Mg2Cd2HgS5 (Imm2) was studied in DFT-PBEsol, where its bulk modulus B0 equals 59 GPa.

CuIn3Sb2S2 (P-4m2) was studied in DFT-PBEsol, where its bulk modulus B0 equals 54 GPa.

Within PET-OMat-S+D3(BJ) (machine-learned potential), MgGeO3 (magnesium metagermanate) (Pmma, No. 51) is found to have a bulk modulus B0 of 66 GPa. As measured, MgGeO3 (R-3) has a bulk modulus of 180 GPa (single crystal, high-pressure single-crystal X-ray diffraction).

Within PET-MAD-S 1.6 (machine-learned potential), V3P (Pm-3n, No. 223) is found to have a bulk modulus B0 of 182 GPa.

TiRh2NiB (P4/mmm, No. 123) was studied in DFT-HSE06, where its bulk modulus B0 equals 202 GPa.

PbMg3Zn2Se6 (Cm, No. 8) was studied in DFT-PBEsol, where its bulk modulus B0 equals 51 GPa.

SrBe2P2 (I4/mmm, No. 139) was studied in DFT-PBEsol, where its bulk modulus B0 equals 75 GPa.

Within DFT-PBEsol, Na2TiTeO6 (R-3, No. 148) is found to have a bulk modulus B0 of 151 GPa.

Within PET-MAD-S 1.6 (machine-learned potential), Ba2SH2 (I4/mmm) is found to have a bulk modulus B0 of 40 GPa.

Within SevenNet-0 (machine-learned potential), TaAuPtPd (I-4m2, No. 119) is found to have a bulk modulus B0 of 241 GPa.

Within DFT-HSE06, MgYZn2In (I-4m2) is found to have a bulk modulus B0 of 63 GPa.

Within DFT-PBEsol, Cs2Pd3Se4 (Fmmm, No. 69) is found to have a bulk modulus B0 of 20 GPa.

Within DFT (LDA), Ni2Sn (Fd-3m, No. 227) is found to have a bulk modulus B0 of 168 GPa.

BaNb2O6 (barium metaniobate) (C2/m, No. 12) was studied in HISS+SOC, where its bulk modulus B0 equals 96 GPa.

Within SevenNet-l3i5 (machine-learned potential), BaAuCuZn (R3m, No. 160) is found to have a bulk modulus B0 of 48 GPa.

CoPSe (cobalt phosphoselenide) (Pmn2_1, No. 31) was studied in MACE-MPA-0 (machine-learned potential), where its bulk modulus B0 equals 142 GPa.